Calculations on CoLaC2 [P4/nmm] with MACE-MPA-0 (machine-learned potential) yield a V/N of 13.0 Å3/atom.

Calculations on SrPbMo2O8 [I-4] (+1.6% uniaxial strain along [001]) with r2SCAN yield a calculated lowest direct band-gap energy E_dir of 3.689 eV.

Calculations on CoTa8 [I4/mmm] (-3% biaxial strain in the (001) plane, other dimensions held) with r2SCAN yield a calculated band gap E_g of 0.00 eV.

Calculations on CdPb3Te4 [R-3m] (-1.2% biaxial strain in the (0001) plane) with HSE06 yield a V/N of 32.5 Å3/atom.

Calculations on MgCa4Te5 [R-3m] with PET-OMat-S+D3(BJ) (machine-learned potential) yield a heat of formation of -1.51 eV atom⁻¹.

Calculations on Co6TaHf2Sc3 [Cmmm] with SevenNet-l3i5 (machine-learned potential) yield a V/N of 15.6 Å3/atom.

With LAK, we obtain for TaNb2SiGe5 [C2] (remark: doubtful: it includes the strain energy of another functional's geometry) a heat of formation of -0.21 eV atom⁻¹.

Calculations on SnS [P21/m] with HSE06 yield an a-axis length of 4.326 Å, a b of 4.015 Å, a lattice parameter c of 6.007 Å, a ρ of 5.041 g/cm³, an average nearest-neighbor distance of 2.623 Å and a lattice angle β of the conventional cell of 107.8 °. In the lab, SnS (herzenbergite, Pnma) shows a density of 5.22 g/cm³.

With PBEsol, we obtain for ordered Hf0.5Ti1.5CN [Pmmm] (+1% biaxial strain in the (001) plane, other dimensions held) a calculated band gap E_g of 0.00 eV.

Calculations on TiV2NbO8 [P2/m] (at 5 GPa) with PBEsol yield a DOS within ~0.4 eV of E_F of 0.502 states/eV per atom, a degree of spin polarisation around E_F of 82.14 % and a maximum atom-resolved spin moment of 1.206 μ_B.

With SCAN, we obtain for Al3CuRu2 [P4/mmm] (remark: doubtful: it includes the strain energy of another functional's geometry) a heat of formation of -0.76 eV atom⁻¹.

With r2SCAN, we obtain for V6Ni3Pt [Amm2] (at 8 GPa) an a-axis length of 3.583 Å, a b of 3.524 Å, a lattice parameter c of 19.15 Å, a ρ of 9.297 g/cm³, an average nearest-neighbor distance of 2.512 Å and a minimum first-shell distance around Pt of 2.513 Å.

Calculations on SnIn7Ni4Rh2 [Pm] with HSE06 yield a DOS within ~0.4 eV of E_F of 0.407 states/eV per atom.

With PBEsol, we obtain for CaSiP2O8 [C2/c] a hole eff. mass (directional harmonic avg.) of 2.037 m0 and a median ħω of optical transitions of 12.21 eV.

With PET-OMat-S (machine-learned potential), we obtain for Pd5MnAs [P4/mmm] (-2% biaxial strain in the (001) plane) (remark: not the ground state) an E_strain of 7.532 meV per atom and a ⟨σ_∥⟩ (tension positive) of -4.032 GPa.

With PBEsol, we obtain for CrTi6Sb2 [Amm2] (at 6 GPa) an a-axis length of 3.311 Å, a b of 12.44 Å, a lattice parameter c of 7.173 Å, a ρ of 6.549 g/cm³, an average nearest-neighbor distance of 2.605 Å and a minimum first-shell distance around Cr of 2.399 Å.

With r²SCAN+D4, we obtain for KrF3 [P21/c] a calculated lowest direct band-gap energy E_dir of 3.294 eV.

Calculations on UReB3 [P63/mmc] with SevenNet-l3i5 (machine-learned potential) (remark: without LO-TO splitting) yield a top zone-centre optical mode of 892 cm^-1.

Calculations on Hf4Zr2GaBi2 [Amm2] with MACE-MPA-0 (machine-learned potential) yield a V/N of 22.2 Å3/atom.

With MACE-MPA-0+D3(BJ) (machine-learned potential), we obtain for Si2H2Cl4 [P21/c] a V/N of 24.4 Å3/atom.

Calculations on AlZn4Rh5 [P4/mmm] with PBEsol yield a compression modulus of 203 GPa.

With PET-OMAD-S (machine-learned potential), we obtain for HfSc8P6 [R-3] (at 1.5 GPa) a second-order elastic constant C44 of 55.28 GPa, an isotropic Poisson ratio (VRH) of 0.252, a speed of sound (longitudinal, polycrystalline) of 4.907 km s⁻¹, a transverse sound velocity v_t of the polycrystalline aggregate of 2.824 km s⁻¹ and a Θ_D (elastic) of 346.7 K.

With rVV10, we obtain for CrMo5 [C2/m] (+1% uniaxial strain along [010]) a DOS within ~0.2 eV of E_F of 0.659 states/eV per atom.

With rVV10, we obtain for C7H4Br2O [P21/m] a CBM effective mass of 4.18 m0.

Calculations on Co2Ta [Fd-3m] with PBEsol yield a magnetic moment per atom of 0.18 μB/atom.

With HSE06+BSE, we obtain for langasite-type SnGa5La3O14 (-1% biaxial strain in the (0001) plane) a refractive index at 589 nm including excitonic effects of 1.986.

With PBEsol+SOC, we obtain for Fe3Zn [Immm] a calculated band gap E_g of 0.00 eV.

With rMS-RPBEl, we obtain for Sn3Si [I-42d] a heat of formation of 0.19 eV atom⁻¹.

With r2SCAN, we obtain for C3IN [P21/m] (on the lattice of C3BrN) a CBM effective mass of 0.72 m0.

Calculations on ordered Zn0.4Cd0.2Hg0.4Se0.4Te0.6 [P1] (P1 order with 54% unlike pairs) with PBEsol yield a heat of formation of -0.35 eV atom⁻¹.

Calculations on L12 Fe3Ge (+2% uniaxial strain along [001], other dimensions held) with r2SCAN yield a DOS within ~0.2 eV of E_F of 0.394 states/eV per atom, a Fermi-surface average of v_F of 5.402 10⁵ m/s, a degree of spin polarisation around E_F of 5.28 % and a maximum atom-resolved spin moment of 2.742 μ_B. Experimentally, unstrained Fe3Ge (Pm-3m) has an ordered moment of 2.2 μB (for Fe, by magnetisation measurements).

Calculations on In2CS [I-42d] with HSE06 yield a calculated lowest direct band-gap energy E_dir of 1.506 eV and a hole eff. mass (directional harmonic avg.) of 0.257 m0.